Simulation summary

## HfAs2 in Pnma
r²SCAN results
volume: 18.8 Å3/atom

## RbPF$_{6}$ in Pa$\bar{3}$
r²SCAN results
ΔE$_{f}$: -3.03 eV per atom

## Li$_{3}$GdCl$_{6}$ in C2/m
r²SCAN+rVV10 results
mass per unit volume: 3.00 g cm⁻³
crystal binding energy relative to isolated atoms: 4.02 eV per atom

## K$_{2}$VBr$_{4}$F$_{2}$ in I4/mmm
r²SCAN+U+rVV10 results
ΔE$_{f}$: -1.97 eV per atom

## LiYTe2 in P-3m1
HSE06 results
calculated E$_{g}$^dir: 1.78 eV

## Mn$_{3}$Cu$_{3}$GeP$_{2}$ in P$\bar{6}$2m
r²SCAN results
maximum local magnetic moment: 3.88 μB
spontaneous magnetization: 0.00 T
abs((N_↑ − N_↓)/(N_↑ + N_↓)) at E$_{F}$: 0.0 %
energy of the lowest non-ferromagnetic order relative to the ferromagnetic state: -179.5 meV per magnetic atom

## Pd(OH)$_{2}$ in P$\bar{3}$m1
r²SCAN+rVV10 results
ΔE$_{f}$: -0.67 eV per atom
expt.: Pd(OH)2 (phase not stated): formation enthalpy = -92.1 kcal/mol (298 K)

## KLaTi$_{2}$O$_{6}$ in I$\bar{4}$2m
HSE06 results
calculated E$_{g}$^dir: 3.43 eV

## Cd(VO)$_{2}$(PO$_{4}$)$_{2}$ in Fdd2
r²SCAN+U results
remark: the magnetic order is undecided
net magnetization: 0.13 Bohr magnetons per atom

## GaIrS$_{3}$ in Cmc2$_{1}$
r²SCAN+rVV10 results
position of the strongest infrared absorption line: 450 cm-1
I$_{IR}$ of the most intense line: 128 km/mol per formula unit
ΣI_IR/V (all modes): 5.91 km/mol per Å³
strength of the most intense infrared absorption line normalised to the summed strength of all lines: 23 %
maximum zone-center phonon frequency without the nonanalytic correction: 450 cm-1

## Ti$_{2}$NbO$_{3}$ in P$\bar{6}$2m
r²SCAN results
net magnetization: 0.00 Bohr magnetons per atom

## Rb$_{3}$Mo$_{2}$Br$_{9}$ in P6$_{3}$/mmc
r²SCAN+rVV10 results
volume: 31.0 Å3/atom
expt.: volume = 31.38 Å³/atom (diffraction)

## WMoTe4 in P-6m2
r²SCAN results
mass per unit volume: 8.10 g cm⁻³
energy relative to competing phases: 18 meV atom⁻¹

## Mn4Mo3O13 in I-42m
PBE results
mass per unit volume: 3.58 g cm⁻³
energy relative to competing phases: 54 meV atom⁻¹
crystal binding energy relative to isolated atoms: 5.51 eV per atom

## RaSrAt$_{4}$ in Pm
the RPA on the volume (on PBEsol's orbitals) results
RPA equilibrium volume: 49.37 Å3/atom

## NiMnAl$_{2}$O$_{6}$ in R3
r²SCAN+U results
volume: 9.0 Å3/atom

## CsTl$_{4}$Cl$_{5}$ in R$\bar{3}$m
r²SCAN results
net magnetization: 0.00 Bohr magnetons per atom

## La$_{2}$Au$_{7}$Sb$_{3}$ in R32
PBE results
ΔE$_{f}$: -0.51 eV per atom

## LiFe2O3 in P-1
r²SCAN+U results
mass per unit volume: 4.85 g cm⁻³
energy relative to competing phases: 18 meV atom⁻¹

## CaWMoO₇ in Pma2
r²SCAN results
mass per unit volume: 4.51 g cm⁻³
energy relative to competing phases: 87 meV atom⁻¹
crystal binding energy relative to isolated atoms: 6.05 eV per atom

## Ra$_{2}$VSi$_{2}$O$_{7}$Cl in P4bm
r²SCAN+U results
net magnetization: 0.00 Bohr magnetons per atom

## NaPH$_{2}$ in I$\bar{4}$
r²SCAN results
mass per unit volume: 1.16 g cm⁻³
crystal binding energy relative to isolated atoms: 2.53 eV per atom

## Ca$_{2}$PF in P2$_{1}$/c
r²SCAN results
net magnetization: 0.00 Bohr magnetons per atom

## Sr$_{5}$La$_{2}$Mn$_{2}$O$_{10}$ in I4/mmm
r²SCAN+U results
ΔE$_{f}$: -2.91 eV per atom

## PdAu$_{2}$Bi$_{3}$ in Cmcm
r²SCAN results
bulk modulus: 83 GPa

## YCu$_{3}$Te$_{3}$ in R$\bar{3}$
HSE06 results
calculated energy gap: 1.24 eV
expt.: YCu3Te3 (trigonal, P-3): band gap = 0.72 eV (thermal gap from conductivity)

## LiLa$_{4}$CoO$_{8}$ in C2/m
r²SCAN+U results
net magnetization: 0.00 Bohr magnetons per atom

## Ti3RhC2 in P63/mmc
r²SCAN results
bulk modulus: 221 GPa

## MnBO$_{3}$ in R$\bar{3}$
r²SCAN+U results
maximum local magnetic moment: 4.21 μB
spontaneous magnetization: 1.02 T
energy of the lowest non-ferromagnetic order relative to the ferromagnetic state: 18 meV per magnetic atom

## CeNb$_{3}$O$_{9}$ in Pmmm, U: 5, valence: 3
r²SCAN+U, with Ce³⁺ and U = 5 eV results
energy gap E$_{g}$ including the 4f states at the r2SCAN+U level: 2.24 eV

## RbLiMoO$_{4}$ in P6$_{3}$
r²SCAN results
ΔE$_{f}$: -2.31 eV per atom

## Mn$_{4}$NiSiP$_{4}$ in I$\bar{4}$2m
r²SCAN results
ΔE$_{f}$: -0.34 eV per atom